Computed values

| crystal | space group | case | method | remark | result | measured |
|---|---|---|---|---|---|---|
| LuSi2NbO8 | I-4m2 | +2.4% biaxial strain in the (100) plane | MACE-MPA-0 (machine-learned potential) | - | atomic volume 11.6 Å^3/atom | - |
| PbGeP2 | P3m1 | - | PBE+D3(BJ) | - | theoretical density 5.285 g/cm^3; mean nearest-neighbor separation 2.417 Å; a 3.811 Å; unit-cell edge length c 8.536 Å; avg. NN distance at the Ge site (4 neighbors) 2.390 Å | - |
| K2SiF6 | Fm-3m | -0.5% biaxial strain in the (111) plane | HSE06@PBE | - | calculated E_gap 10.47 eV | unstrained K2SiF6 (Fm-3m): optical gap 9.6 eV (powder, 7.3 K, exciton peak in synchrotron VUV luminescence excitation spectrum) |
| Cs3Cu8Se6 | C2/m | +0.5% biaxial strain in the (001) plane | PET-OMat-S (machine-learned potential) | - | atomic volume 23.0 Å^3/atom | unstrained Cs3Cu8Se6 (C2/m): volume 22.98 Å³/atom (diffraction) |
| AlInGa2O6 | Cm | on the lattice of ScInGa2O6 | rSCAN | - | calculated minimum direct energy gap 2.210 eV | - |
| Sb2Te3 (antimony(III) telluride) | Immm | - | SevenNet-l3i5 (machine-learned potential) | doubtful: it includes the strain energy of another functional's geometry | E_f 0.00 eV atom⁻¹ | Sb2Te3 (rhombohedral, R-3m): formation enthalpy -56.5 kJ/mol, or -0.117 eV/atom (298 K) |
| Pb2CdSeTe2 | I4mm | +2% biaxial strain in the (001) plane | PET-MAD-S 1.6 (machine-learned potential) | - | strain-induced change in total energy 7.210 meV atom⁻¹; avg. in-plane stress (+ = tension) 1.748 GPa | - |
| WP2 (tungsten diphosphide) | C2/m | - | DFT (PBEsol) | - | a 8.461 Å; cell length b 3.150 Å; unit-cell edge length c 7.453 Å; theoretical density 9.419 g/cm^3; mean nearest-neighbor separation 2.379 Å; β angle of the conventional unit cell 119.2 degrees | a = 8.49, b = 3.162, c = 7.456 Å (alpha, monoclinic OsGe2-type, single crystal, single-crystal X-ray diffraction, on the paper's own axes), density 9.3 g/cm³ (α) |
| antifluorite lithium sulphide | Fm-3m | - | DFT (PBE) | - | theoretical density 1.642 g/cm^3; mean nearest-neighbor separation 2.471 Å; a 5.706 Å; avg. NN distance at the S site (8 neighbors) 2.471 Å | density 1.7 g/cm³, a = 5.719 Å (fluorite) |
| Mg2CdZnO4 | P3m1 | P3m1 order with 40% unlike pairs | DFT (PBE) | - | a 3.362 Å; unit-cell edge length c 10.92 Å; theoretical density 4.510 g/cm^3; mean nearest-neighbor separation 2.013 Å | - |
| LaIn3 | Pm-3m | - | MACE-MPA-0 (machine-learned potential) | - | atomic volume 27.5 Å^3/atom | - |
| AgCu5I6 | Pm | +1.5% uniaxial strain along [010], other dimensions held | DFT (PBE) | - | calculated E_gap 1.02 eV | - |
| GeTiCSn | Pmm2 | - | DFT (PBE) | - | atomic volume 19.6 Å^3/atom | - |
| Pb3ZrSn2O9 | P4mm | on the lattice of Pb3ZrTi2O9 | DFT (PBEsol) | doubtful: the result may have an error that comes from the set-up or the analysis | average Sn-site bond length (first coordination sphere) 1.995 Å | - |
| NbReS2Te2 | Pmn21 | -1.2% biaxial strain in the (001) plane | DFT-LDA | - | atomic volume 20.6 Å^3/atom | - |
| GaAl2N3 | C222 | at 7.5 GPa | LAK | - | directionally averaged hole effective mass (harmonic mean) 0.685 m_e | - |
| Ba2TiSnO6 | Amm2 | +1% uniaxial strain along [001] | DFT (PBE) | doubtful | directionally averaged hole effective mass (harmonic mean) 1.204 m_e | - |
| Hg2STe | P-4m2 | - | PET-OMAD-S+D3(BJ) (machine-learned potential) | - | atomic volume 28.8 Å^3/atom | - |
| MgZnSe2 | P63mc | +1.2% biaxial strain in the (0001) plane | DFT (PBE) | - | a 4.197 Å; unit-cell edge length c 13.44 Å; theoretical density 4.010 g/cm^3; mean nearest-neighbor separation 2.522 Å; smallest first-neighbour distance of zinc 2.487 Å; maximum first-shell bond length around zinc 2.544 Å | - |
| Pt2NCl | P-4m2 | - | PET-OMAD-S (machine-learned potential) | without LO-TO splitting | highest Γ-point phonon frequency 744 1/cm | - |
| Lu2TaNbO8 | P2 | - | MACE-MPA-0 (machine-learned potential) | - | G_VRH 53.96 GPa; Hill Young's modulus EH 139.4 GPa; ν (Hill average) 0.292; polycrystalline P-wave velocity 4.621 km/s; transverse wave speed cT in a polycrystalline solid 2.505 km/s; Debye temperature ΘD from the average sound velocity 362.5 K | - |
| InGa2AlAs4 | Pm | +2.4% uniaxial strain along [010] | HSE06@PBE | - | calculated minimum direct energy gap 1.149 eV | - |
| 14H-SiC | P3m1 | - | Tersoff (force field) | - | atomic volume 10.4 Å^3/atom | volume 10.35 Å³/atom (diffraction) |
| Sn9Ge3O16 | C222 | - | MACE-MPA-0 (machine-learned potential) | - | E_f -1.59 eV atom⁻¹ | - |